Simulation summary

## rock-salt ZnTe
PBE results
elastic constant C44: 17.30 GPa
Poisson's ratio (Hill average): 0.333
longitudinal speed of sound in a polycrystal: 3.505 km/s
transverse speed of sound in a polycrystal: 1.754 km/s
elastic Debye temperature: 203.6 K
measured: ZnTe (F-43m): Poisson's ratio 0.3 (isotropic average of measured elastic constants), longitudinal speed of sound 3.8 km/s (298 K); ZnTe (zincblende, F-43m): Debye temperature 223 K (from elastic constants, low-temperature limit)

## Na3SbTe4 (Pm-3m)
PBEsol results
density: 4.922 g/cm³
mean distance to the nearest neighbour: 3.092 Å
lattice constant a: 6.184 Å
mean distance from the Na site to its 6 nearest neighbours: 3.092 Å

## ordered Sc0.5Ga0.5N (#166)
MACE-MPA-0 (machine-learned potential) results
energy relative to the Fd-3m order: -6.141 meV/atom

## MoReS4 (#187), at 1 GPa
r2SCAN+rVV10 results
net moment: 0.14 μB per atom

## LaYLu2O6 (#6)
revTPSS results
calculated smallest direct gap: 3.574 eV

## ScZnAlC2 (#115), at 1.5 GPa
PBEsol results
volume: 13.0 Å³ per atom

## ordered Sn0.25Si0.25Ge0.5 (#8), -3% biaxial strain in the (100) plane
HSE03 results
remark: doubtful: the gap is so narrow that the bands may be crossed or inverted
calculated smallest direct gap: 0.491 eV

## ordered Cd0.75Hg0.25Te (#215)
LDA results
shear modulus (Hill average): 15.10 GPa
Young's modulus (Hill average): 40.78 GPa
elastic constant C11: 57.62 GPa
elastic constant C12: 39.37 GPa
elastic constant C44: 21.16 GPa

## AlNbC2 (#187)
rSCAN results
density of states within about 0.2 eV of the Fermi level: 0.246 states/eV per atom
mean Fermi velocity: 4.470 10⁵ m/s

## Li4PH (#88)
PBE results
static permittivity: 16.1

## YSc2N3 (#164)
r²SCAN results
lowest optical phonon at the zone centre (negative if imaginary): 145.6 cm⁻¹

## B2PN (P-4m2)
HSE06 results
calculated band gap: 1.49 eV

## ordered Ga0.5Al0.5N (#156), +2.4% biaxial strain in the (0001) plane
HSE06@PBE results
calculated band gap: 3.41 eV

## Ag6AlSb (#25)
PBE results
density of states within about 0.2 eV of the Fermi level: 0.278 states/eV per atom

## PtZn3Se3Te (#123)
RPBE results
remark: doubtful
density of states within about 0.2 eV of the Fermi level: 0.245 states/eV per atom

## Ga3AlP4 (Amm2), +2% biaxial strain in the (001) plane
PBE results
calculated band gap: 1.36 eV

## MoReTe4 (#187)
LDA results
density of states within about 0.2 eV of the Fermi level: 0.605 states/eV per atom

## Li2NbBiO6 (#146)
PBE results
volume: 12.5 Å³ per atom

## SnBi2Sb2Te7 (#164)
PET-OMat-S+D3(BJ) (machine-learned potential) results
elastic constant C44: 29.10 GPa

## Au (#229)
PBE results
volume: 18.0 Å³ per atom
measured: Au (Fm-3m): volume 16.88 Å³/atom (293 K, diffraction)

## calcite-type AlBO3 (#167)
PBE results
calculated band gap: 5.78 eV

## wurtzite ZnO (P63mc)
LDA results
shear modulus (Hill average): 40.30 GPa
Young's modulus (Hill average): 111.4 GPa
elastic constant C11: 214.3 GPa
elastic constant C12: 135.9 GPa
elastic constant C13: 122.3 GPa
measured: shear modulus 44.2 GPa (zincite, polycrystal, 298 K, 99% dense, ultrasonic interferometry), Young's modulus 123.5 GPa (ceramic, pore-free), C11 209 GPa (zincite, single crystal, 298 K), C12 121.1 GPa (single crystal, 300 K), C13 104 GPa (zincite, single crystal, 298 K)

## Pb2NbSnO6 (P4/mmm), at 12 GPa
PBEsol results
density of states at the Fermi level: 0.592 states/eV per atom

## Y3NbO7 (#63)
HSE06@PBE results
calculated band gap: 4.79 eV

## delta3-MoN, -0.75% biaxial strain in the (0001) plane
rev-vdW-DF2 results
density of states within about 0.4 eV of the Fermi level: 0.398 states/eV per atom

## CeZn5 (P6/mmm), +2.4% biaxial strain in the (11-20) plane, other dimensions held
PBEsol results
net moment: 0.11 μB per atom

## ordered Ga1.5Al0.5O3 (#8), -1% uniaxial strain along [010]
PBEsol results
volume: 10.2 Å³ per atom

## ordered HgS0.5Se0.5 (#156), -3.6% biaxial strain in the (0001) plane
PBE results
remark: without LO-TO splitting
top optical phonon: 242 cm⁻¹

## Cu2FeSnS4 (Fmm2), +1.5% biaxial strain in the (100) plane
LDA results
largest spin moment on one atom: 2.738 μB
energy relative to the unstrained cell: 3.142 meV/atom
mean in-plane stress, positive in tension: 1.898 GPa

## BeSe (F-43m), on the lattice of BeS
PET-OMAD-S (machine-learned potential) results
shear modulus (Hill average): 60.93 GPa
Young's modulus (Hill average): 161.0 GPa
elastic constant C11: 203.2 GPa
elastic constant C12: 124.0 GPa
elastic constant C44: 81.32 GPa
Poisson's ratio (Hill average): 0.322

## LiInNCl (R3m)
PET-OMat-S+D3(BJ) (machine-learned potential) results
remark: without LO-TO splitting
top optical phonon: 472 cm⁻¹

## ordered MoS1.5Se0.5 (#156), -2% uniaxial strain along [0001]
PET-MAD-S 1.6+D3(BJ) (machine-learned potential) results
energy relative to the unstrained cell: 1.377 meV/atom
uniaxial stress, positive in tension: -1.229 GPa